Nb2MnSi2 [P4/mbm], (100) surface plane, t_film = 6.3 Å
functional: r²SCAN
remark: not the ground state
work function: 4.03 eV

fergusonite YNbO4, Ge_{O} (4-fold site), sublattice concentration 1/16
functional: r2SCAN+rVV10
computed widest gap near the Fermi level: 1.937 eV
computed gap between filled and empty levels: 0.710 eV
lab value: undoped YNbO4 (C2/c): optical gap 4.3 eV (luminescence excitation spectrum)

MnPt4Co2Ni2 [Immm]
functional: r²SCAN
density: 14.82 g/cm³
mean distance to the nearest neighbour: 2.566 Å
lattice constant a: 3.736 Å
lattice constant b: 7.962 Å
lattice constant c: 8.066 Å
mean distance from Ni to its 12 nearest neighbours: 2.637 Å

SrPdSe2 [Cmcm]
functional: HSE
computed band gap: 1.17 eV

PtAgCu2 [R-3m], (11-20) surface plane, t_film = 5.4 Å
functional: GGA-PBEsol
remark: doubtful
density of states within about 0.2 eV of the Fermi level: 0.449 states/eV per atom

MgTi4InN2 [P-6m2], (11-20) surface plane, t_film = 4.6 Å
functional: HSE
density of states within about 0.2 eV of the Fermi level: 0.479 states/eV per atom

Sc6Cu5Zn [Cmmm], (010) surface plane, t_film = 20.5 Å
functional: HSE
density of states within about 0.2 eV of the Fermi level: 0.533 states/eV per atom

CaPdNi3B [P6/mmm]
functional: HSE
density of states within about 0.4 eV of the Fermi level: 0.290 states/eV per atom

3R-InSe, Ta_{Se} (site 2 of 2), sublattice concentration 1/14
functional: r²SCAN
net spin moment of the cell: 1 μB
largest spin moment on one atom: 0.511 μB

Mg14InBi [P-6m2], Ca substituting for Mg (next to 1 Bi, 1 In and 10 Mg), 1 in 42
functional: r2SCAN+rVV10
substitution energy: -0.29 eV

Mg2Pd9Au [P4/mmm], neutral Mg-on-Pd antisite (site 1 of 4), 24-atom cell
functional: HSE
density of states within about 0.4 eV of the Fermi level: 0.548 states/eV per atom

NiPt3S4 [Fmmm]
functional: GGA-PBEsol
volume: 17.6 Å³/atom

Y5PtZn4 [P4/mmm], (101) surface plane, t_film = 6.9 Å
functional: r²SCAN
mean distance to the nearest neighbour: 2.839 Å
distance between the film's outermost nuclei: 6.159 Å
shortest distance between two atoms: 2.682 Å

ZrAuGe2 [P4/mmm], Pd_{Au}, sublattice concentration 1/8
functional: r²SCAN
lattice constant a: 4.335 Å
lattice constant c: 3.781 Å
mean distance from the doped site to its 12 nearest neighbours: 2.888 Å
change in volume per atom: -0.574 %

ZrVAg [P4/nmm], (101) surface plane, t_film = 11.8 Å
functional: r²SCAN
surface energy: 1.77 J/m2

rhombohedral perovskite LaCuO3, In_{Cu}, sublattice concentration 1/8
functional: HSE
remark: doubtful: the cells may differ in a second way, such as a distortion that only some of them made, so their differences needn't come from the stated change
density of states within about 0.4 eV of the Fermi level: 0.120 states/eV per atom

ScInS2 [R-3m], Pb_{In}, sublattice concentration 1/7
functional: HSE
remark: doubtful
net spin moment of the cell: 0.250 μB
largest spin moment on one atom: 0.052 μB

Hf4Co7Ge6 [Im-3m], Sn_{Co} (6-fold site), sublattice concentration 1/14
functional: r²SCAN
density of states within about 0.4 eV of the Fermi level: 0.621 states/eV per atom

ZrSnO4 [C2/c], (001) surface plane, t_film = 7.6 Å
functional: HISS
ionization potential: 8.05 eV

MoSSe [R3m], sheet, 2 layers
functional: optB88-vdW
remark: doubtful
ionization potential: 4.80 eV

Na3Bi [P-3c1], (0001) surface plane, t_film = 14.4 Å
functional: HSE
ionization potential: 3.03 eV

CaAuAl [P-62m], (10-10) surface plane, t_film = 18.5 Å
functional: SOGGA
density of states within about 0.2 eV of the Fermi level: 0.512 states/eV per atom

Be2ZnSe3 [Cc], (010) surface, 16.9 Å film
functional: GGA-PBEsol
electron affinity: 3.49 eV

Sr2CuFeO3S [P4/nmm]
functional: r²SCAN
density of states within about 0.4 eV of the Fermi level: 0.118 states/eV per atom
spin polarisation near the Fermi level: -46.06 %
largest spin moment on one atom: 3.787 μB
lab value: ordered moment 3.42 μB (for Fe, 1.5 K, neutron powder diffraction)